Computed values

When rhombohedral AgIr8La3 [No. 160] is calculated with PET-MAD-S 1.6 (machine-learned potential), the elastic constant C44 is 45.50 GPa. When monoclinic TaHfS2Se2 [No. 6] (+3% (100) biaxial strain) is calculated with PBE+D3(BJ), the volume is 22.1 Å³ per atom. When an atomically thin sheet of PbSeO3 (under an in-plane biaxial strain of -1.5%) is calculated with WC, the ionization energy is 5.97 eV. When VPtSe4 [P2/m] is calculated with vdW-DF-cx, the magnetic moment is 0.20 μB per atom. We ran DFT-PBEsol on Pb2SnS2Se [I4mm] (+0.5% uniaxial strain along [100]) and found that its lattice constant c is 17.74 Å, its density is 7.190 g/cm³, its mean distance to the nearest neighbour is 2.891 Å, its shortest distance from Se to its first shell of neighbours is 2.967 Å, its longest distance from Se to its first shell of neighbours is 3.054 Å and its mean transverse strain is -0.161 %. We ran rSCAN on WS2 [P63/mmc] (-2% biaxial strain in the (0001) plane) and found that its computed smallest direct gap is 2.205 eV. As measured, WS2 (P63/mmc) has a smallest direct gap of 1.97 eV (roughly, as the A exciton's energy, at an unstated temperature, by spectroscopic ellipsometry, on exfoliated multilayer flakes). We ran TPSS on tetragonal ordered Ba0.5Sr0.5TiO3 [No. 123] and found that its computed band gap is 2.07 eV. As measured, Ba0.5Sr0.5TiO3 (alloy, Pm-3m) has an optical gap of 3.2 eV (film, spin-coated at 8000 rpm on Si(100), annealed 850 C, reflectance Tauc plot). When trigonal PtS2 [No. 164] (uniaxially strained by +1% along [1-100]) is calculated with PBE+D3(BJ) (remark: without LO-TO splitting), the highest zone-center phonon is 332 cm⁻¹. In experiments on PtS2 (P-3m1), the highest zone-centre phonon is 343 cm⁻¹ (film, Raman). We ran MACE-MPA-0 (machine-learned potential) on hexagonal ordered Pt2Si0.5Ge0.5 [No. 187] and found that its elastic constant C11 is 189.9 GPa, its elastic constant C12 is 316.6 GPa, its elastic constant C13 is 169.8 GPa, its elastic constant C33 is 149.0 GPa and its elastic constant C44 is 29.24 GPa. We ran DFT-r2SCAN on MoIr [P-3m1] and found that its formation energy is 0.12 eV per atom. We ran PET-OMat-S (machine-learned potential) on Mn2SeTe [P-6m2] (+1% biaxial strain in the (11-20) plane) and found that its volume is 21.5 Å³ per atom. When Nb2S2SeTe [P3m1] is calculated with PBE+D3(BJ), the density of states within about 0.2 eV of the Fermi level is 1.048 states/eV per atom. When tetragonal ordered Mg0.5Cd0.25Zn0.25Se [No. 123] is calculated with SevenNet-l3i5 (machine-learned potential), the lowest optical phonon at the zone centre (negative if imaginary) is -81.69 cm⁻¹. We ran DFT-PBEsol on tetragonal GaCaLiP2 [No. 119] and found that its electron effective mass is 0.27 electron masses. When monoclinic AlBP2 [No. 6] (uniaxially strained by +0.5% along [001]) is calculated with CHGNet 0.3.0 (machine-learned potential), the energy relative to the unstrained cell is 0.200 meV/atom and the uniaxial stress, positive in tension is 0.361 GPa. When rhombohedral WSTe [No. 160] is calculated with PBE+D3(BJ), the lowest optical phonon at the zone centre (negative if imaginary) is 152.8 cm⁻¹, the mean electronic relative permittivity is 14.97 and the long-wavelength refractive index (mean over directions) is 3.870. When trigonal SnTlCsF6 [No. 156] is calculated with DFT-PBEsol, the density is 5.563 g/cm³, the mean distance to the nearest neighbour is 2.185 Å, the lattice constant a is 6.159 Å, the lattice constant c is 5.180 Å and the mean distance from the Tl site to its 12 nearest neighbours is 3.157 Å. We ran PBE+rVV10L on an atomically thin sheet of ordered W0.5Mo0.5Te2 (under an in-plane biaxial strain of -1.2%) and found that its ionization energy is 4.78 eV. When monoclinic ordered YSc0.5In0.5N2 [No. 12] (uniaxially strained by -1.2% along [001]) is calculated with DFT-PBEsol, the computed band gap is 0.91 eV. We ran DFT (LDA) on L12 PtFe3 and found that its density of states within about 0.2 eV of the Fermi level is 1.466 states/eV per atom, its mean Fermi velocity is 3.713 10⁵ m/s, its largest spin moment on one atom is 0.000 μB and its spin polarisation near the Fermi level is 7.34 %. When PtFe3 (Pm-3m) is measured, the ordered moment is 2.7 μB (ordered fcc, for Fe). When tetragonal BiGaCu2Se4 [No. 82] is calculated with DFT-PBE, the hole mass (harmonic mean over directions) is 0.841 m_e. We ran RPBE on a sheet of InGa5Te5Se (+1.5% biaxial strain in its plane) and found that its computed smallest direct gap is 1.337 eV. We ran MACE-MPA-0 (machine-learned potential) on FeNiCdZn [Pmm2] (+2.4% biaxial strain in the (001) plane) and found that its volume is 14.8 Å³ per atom. We ran DFT-PBEsol on Ta3RuC2 [P63/mmc] and found that its density of states within about 0.4 eV of the Fermi level is 0.516 states/eV per atom. When tetragonal PtRu [No. 123] (+1.6% (001) biaxial strain, out-of-plane dimension fixed) is calculated with PET-OMAD-S (machine-learned potential), the lowest optical phonon at the zone centre (negative if imaginary) is 152.3 cm⁻¹. We ran PBE0+D4 on CdZnSeS [Pmm2] and found that its computed band gap is 2.55 eV. Measurements on Cd0.5Zn0.5S0.5Se0.5 (wurtzite, P63mc) find a band gap of 2.45 eV (film, 300 K, optical transmission). When monoclinic ScLi2AsS4 [No. 12] is calculated with DFT-PBEsol, the electron effective mass is 0.88 electron masses. When SrCaF4 [R-3m] (+3% biaxial strain in the (0001) plane) is calculated with PET-OMAD-S (machine-learned potential), the lowest optical phonon at the zone centre (negative if imaginary) is 110.2 cm⁻¹. We ran LDA+U on rhombohedral Co3TeO6 [No. 146] (remark: not the ground state) and found that its magnetic moment is 0.90 μB per atom. We ran PET-OMat-S (machine-learned potential) on cubic Os2KS6 [No. 227] and found that its lowest optical phonon at the zone centre (negative if imaginary) is -134.9 cm⁻¹. We ran PBE+D2 on hexagonal CuAgN [No. 187] (remark: doubtful: it includes the strain energy of another functional's geometry) and found that its energy relative to the P63/mmc structure is -169.2 meV/atom. When rhombohedral PdCo3Si4 [No. 146] (pressure: 8 GPa) is calculated with DFT-PBEsol, the lattice constant a is 6.253 Å, the lattice constant c is 7.793 Å, the density is 7.468 g/cm³, the mean distance to the nearest neighbour is 2.311 Å, the shortest distance from Co to its first shell of neighbours is 2.300 Å and the longest distance from Co to its first shell of neighbours is 2.761 Å.